## Hf2ZrCr3N6 in P-62m, #189
PET-OMat-S (machine-learned potential) results
bulk modulus: 297 GPa

## samarium disulfide in Pbcm, #57
HSE06+D3(BJ) results
net magnetic moment: 1.58 μB/atom

## TaNO in C2/m, -0.8% biaxial strain in the (100) plane
HSE results
volume: 13.3 Å³/atom
expt.: unstrained TaNO (C2/m): volume 13.51 Å³/atom (diffraction)

## CrFeSe2F2 in Pm
rev-vdW-DF2 results
volume: 16.6 Å³/atom

## silver(I) oxide in Imma, #74
SevenNet-l3i5 (machine-learned potential) results
formation energy: 0.01 eV/atom
expt.: Ag2O (Pn-3m): formation enthalpy -30.56 kJ/mol (298 K)

## CsGdTe2 in P63/mmc, #194
SOGGA results
largest spin moment on one atom: 6.777 μB

## K2NiF4-type Rb2ZnF4 in I4/mmm
GLLB-SC results
hole mass (harmonic mean over directions): 1.504 m_e

## Ti3Mn2Pd in P4/mmm, #123
MACE-MPA-0 (machine-learned potential) results
remark: without LO-TO splitting
highest zone-center phonon frequency: 280 cm-1

## Zn2SO4 in P2/c, #13
rev-vdW-DF2 results
hole mass (harmonic mean over directions): 0.663 m_e

## SrSn2 in C2/m, #12
GGA-PBEsol results
volume: 32.0 Å³/atom

## BaCa3S4 in P4/mmm
r²SCAN results
mean electron effective mass: 0.45 m_e

## YRu in Pm-3m, #221
HSE results
density of states within about 0.2 eV of the Fermi level: 0.488 states/eV per atom
mean Fermi velocity: 9.156 10⁵ m/s
shear modulus (Hill average): 55.63 GPa
Young's modulus (Hill average): 144.7 GPa
elastic constant C11: 230.0 GPa
elastic constant C12: 66.01 GPa

## ordered Ba0.5Ca0.5Zn in R3m, #160
GGA-PBEsol results
elastic constant C13: 12.60 GPa
elastic constant C33: 22.27 GPa
elastic constant C44: 6.36 GPa
Poisson's ratio (Hill average): 0.300
longitudinal speed of sound in a polycrystal: 2.860 km/s
transverse speed of sound in a polycrystal: 1.528 km/s

## 2H-MoTe2 in P63/mmc, +3% shear strain between [11-20] and [0001]
HSE results
calculated band gap: 1.17 eV
expt.: unstrained MoTe2 (2H, P63/mmc): band gap 0.88 eV (300 K, infrared measurement at ambient conditions)

## manganese(II) telluride in P42/mnm, #136
PET-OMat-S (machine-learned potential) results
remark: not the ground state
formation energy: -0.06 eV/atom
expt.: MnTe (P63/mmc): formation enthalpy -108.7 kJ/mol (powder, 298 K, EMF with liquid electrolyte)

## cubic BTO in Pm-3m, #221
GGA-PBEsol results
remark: doubtful
hole mass (harmonic mean over directions): 1.128 m_e

## Cr3Fe5 in Cmmm, #65, biaxially strained by -2% in the (001) plane
PBEsol+DMFT results
largest lasting moment of a d shell in the paramagnet: 0.567 μB
largest instantaneous moment of a d shell: 1.990 μB
mass enhancement of the quasiparticles: 1.637

## Sr3RuO6 in C2/m, #12
DFT-LDA results
remark: doubtful: it includes the strain energy of another functional's geometry
formation energy: -2.58 eV/atom

## FePtPd3Ni3 in Pmm2, #25
DFT-LDA results
net magnetic moment: 0.76 μB/atom

## RbFeCl3 in Pm-3m, #221, under uniaxial strain of +0.75% in the [001] direction
SCAN+rVV10 results
net magnetic moment: 0.00 μB/atom

## Mo2Ir in Cmcm, #63
GGA-PBEsol results
density: 14.30 g/cm³
mean distance to the nearest neighbour: 2.680 Å
lattice constant a: 2.779 Å
lattice constant b: 14.50 Å
lattice constant c: 4.430 Å
mean distance from the Mo site to its 12 nearest neighbours: 2.769 Å

## MnB4 in Immm, +2.4% biaxial strain in the (100) plane, other dimensions held
PET-OMat-S (machine-learned potential) results
energy relative to the unstrained cell: 19.07 meV/atom
mean in-plane stress, positive in tension: 16.29 GPa

## SrMgZn2In2 in P-3m1
GGA-PBEsol results
density of states within about 0.2 eV of the Fermi level: 0.399 states/eV per atom

## Rb2LiNF6 in Fm-3m, #225
DD-RSH-CAM results
calculated band gap: 6.44 eV

## LaPtGa3 in I4mm
SCAN results
density of states within about 0.2 eV of the Fermi level: 0.433 states/eV per atom

## MnFeCo20Ni2 in Amm2, #38
SevenNet-0 (machine-learned potential) results
volume: 10.7 Å³/atom

## PdNiCuSn in Pmmm, #47
MACE-MPA-0 (machine-learned potential) results
bulk modulus: 136 GPa

## Cu4Cd3PbBi4 in P-43m, #215
PET-OMAD-S (machine-learned potential) results
shear modulus (Hill average): 16.24 GPa
Young's modulus (Hill average): 44.91 GPa
elastic constant C11: 97.51 GPa
elastic constant C12: 47.35 GPa
elastic constant C44: 12.05 GPa
Poisson's ratio (Hill average): 0.383

## HfFe2Al in Pm-3m
PET-OMat-S (machine-learned potential) results
shear modulus (Hill average): 82.47 GPa
Young's modulus (Hill average): 209.8 GPa
highest zone-centre vibration of the computed cell: 324.1 cm⁻¹
energy relative to the Fm-3m order: 40.80 meV/atom
Poisson's ratio (Hill average): 0.272
longitudinal speed of sound in a polycrystal: 5.230 km/s

## Au2Cu3 in C2/m, #12
SOGGA results
density of states within about 0.2 eV of the Fermi level: 0.294 states/eV per atom
energy relative to the R-3m structure: -77.90 meV/atom

## HfTa3Nb4 in I4/mmm, #139
GAM results
density of states within about 0.4 eV of the Fermi level: 1.492 states/eV per atom

## CsTlIn2ICl3 in Pm
DFT-LDA results
remark: doubtful: it includes the strain energy of another functional's geometry
formation energy: -1.11 eV/atom